Computed values

At the r²SCAN+rVV10 level, the rubidium gold iodide RbAuI₆ in No. 2 shows an average electron effective mass of 0.92 m₀.

According to r²SCAN, NaBC4N4 in Fd-3m has an average electron effective mass of 4.10 m₀.

At the r²SCAN+rVV10 level, C₁₃H₁₁N₃O₅ in No. 4 shows an average electron effective mass of 38.00 m₀.

According to r²SCAN+U, CoTiV4O12 in C2 has an average electron effective mass of 3.40 m₀.

According to r²SCAN+rVV10, Rb2EuCdBi2 in P-4m2 has an average electron effective mass of 0.52 m₀.

At the r²SCAN+rVV10 level, Rb₂Mn₂C₁₂O₁₂·2H₂O in No. 14 shows an average electron effective mass of 42.00 m₀.

According to r²SCAN+rVV10, AgIrBr4 in C2/m has an average electron effective mass of 1.30 m₀.

According to r²SCAN+rVV10, RbCu2HfCl8 in P-1 has an average electron effective mass of 15.00 m₀.

According to r²SCAN+rVV10, the cesium lithium thallium chloride Cs₂LiTlCl₆ in No. 225 has an average electron effective mass of 0.50 m₀.

According to r²SCAN, the silver titanium selenide Ag₈TiSe₆ in No. 31 has an average electron effective mass of 0.28 m₀.

At the r²SCAN level, YIn₂IO₈ in No. 65 shows an average electron effective mass of 0.34 m₀.

According to r²SCAN+rVV10, Rb3NdTb2S6 in C2/m has an average electron effective mass of 0.55 m₀.

In the lab, Zn3InGaO6 (R-3m) shows an electron mass of 0.2 m_e (Seebeck coefficient against carrier density). According to r²SCAN, Zn3InGaO6 in R3m has an average electron effective mass of 0.23 m₀.

At the r²SCAN+U level, MgV4O10 in P-1 shows an average electron effective mass of 2.90 m₀.

According to r²SCAN, CaPb₃Cl₄F₄ in No. 99 has an average electron effective mass of 0.54 m₀.

At the r²SCAN+rVV10 level, the strontium aluminum chloride SrAl₂Cl₈ in No. 13 shows an average electron effective mass of 0.53 m₀.